At the DFT (r2SCAN) level, Co6 Ti1 W1 in Cmmm shows a volume per atom of 11.4 A^3/atom. At the DFT (r2SCAN) level, Hf3Fe4As4 in Pm shows a volume per atom of 16.5 A^3/atom. At the r2SCAN+rVV10 level, Cl3 H3 Lu1 N1 in P$\bar{1}$ shows a volume per atom of 17.6 A^3/atom. In experiments on BiFeO3 (R3c), the volume is 12.40 Å³/atom (10 K, diffraction). According to r2SCAN+U, BiFeO3 in Pm has a volume per atom of 13.6 A^3/atom. At the DFT (r2SCAN) level, C2 Cu1 Sc4 in Cmcm shows a volume per atom of 16.1 A^3/atom. At the r2SCAN+U level, Br6 Ce1 Fr2 Na1 in Fm$\bar{3}$m shows a volume per atom of 38.9 A^3/atom. According to DFT (r2SCAN), ordered Ba$_{0.05}$Sr$_{0.75}$Ca$_{0.2}$ in P4/mmm has a volume per atom of 54.6 A^3/atom. At the DFT (r2SCAN) level, Sc5AgGa4 in P4/mmm shows a volume per atom of 18.9 A^3/atom. According to r2SCAN+rVV10, CsKHgS2 in Cmme has a volume per atom of 33.5 A^3/atom. As measured, C9H10 (P21/c) has a volume of 8.62 Å³/atom (296 K, diffraction). According to r2SCAN+rVV10, C9H10 in P21/c has a volume per atom of 8.6 A^3/atom. According to r2SCAN+rVV10, Cs2PdI2Br2 in Pmm2 has a volume per atom of 44.6 A^3/atom. At the DFT (r2SCAN) level, Ca1 Cl6 Hg1 Li2 in R3 shows a volume per atom of 22.8 A^3/atom. In experiments on NaV2O5 (Pmn21), the volume is 12.25 Å³/atom (diffraction). According to r2SCAN+U, NaV2O5 in Pmn21 has a volume per atom of 12.2 A^3/atom. At the r2SCAN+rVV10 level, Ta3Pd3Te14 in P21/m shows a volume per atom of 27.4 A^3/atom. According to DFT (r2SCAN), Fe2CoAl2B2 in Cmmm has a volume per atom of 9.8 A^3/atom. According to DFT (r2SCAN), Mg1 O10 P2 Sb2 in P1 has a volume per atom of 14.0 A^3/atom. At the DFT (r2SCAN) level, Ru4 Ti3 V1 in Pmmm shows a volume per atom of 14.2 A^3/atom. According to DFT (r2SCAN), Ba2 O5 Rh1 in Pnma has a volume per atom of 14.9 A^3/atom. According to DFT (r2SCAN), Ga1 Ir2 Rh1 Sc4 in R$\bar{3}$m has a volume per atom of 17.1 A^3/atom. According to r2SCAN+U, AcNpHfO6 in P-31c has a volume per atom of 16.1 A^3/atom. According to DFT (r2SCAN), Ir1 Ni1 Y2 Zn1 in Imm2 has a volume per atom of 19.2 A^3/atom. At the DFT (r2SCAN) level, ordered Ba$_{0.25}$Sr$_{0.75}$Zn in P4/mmm shows a volume per atom of 30.5 A^3/atom. According to DFT (r2SCAN), Sc5Ti in Cmmm has a volume per atom of 23.9 A^3/atom. At the r2SCAN+rVV10 level, C$_{12}$H$_{10}$N$_{2}$S$_{2}$ in P2$_{1}$ shows a volume per atom of 10.8 A^3/atom.